Computed values

PtTa (#51); GGA-PBEsol; S-wave velocity of the polycrystalline material: 2.491 km/s; Debye temperature Θ_D from the average sound velocity: 329.3 K
Ti3Y5N8 (#166); HSE03; calculated energy gap: 0.00 eV
NaBrF6 (#166); HSE; volume per atom: 15.8 Å³ per atom
AgCo2Ru2 (#107); rVV10 (remark: doubtful: it includes the strain energy of another functional's geometry); ΔH_f: 0.35 eV/atom
CoW2Ta2 (#139); r²SCAN (remark: not the ground state); bulk modulus B: 249 GPa
HfTa4SSe9 (#160); rVV10; density of electronic states g(E) within roughly 0.4 eV on either side of the Fermi level: 0.607 states/eV per atom
InS (indium monosulfide) (#58), +3% uniaxial strain along [100]; HSE; calculated E_g (direct): 2.715 eV; E_strained − E_unstrained: 0.382 meV/atom; uniaxial stress (tension positive): 0.199 GPa [experiment: unstrained InS (orthorhombic, Pnnm): smallest direct gap 2.58 eV (single crystal, 10 K, optical absorption)]
Zn6AgSc (#65), Cmmm order; r²SCAN; calculated energy gap: 0.00 eV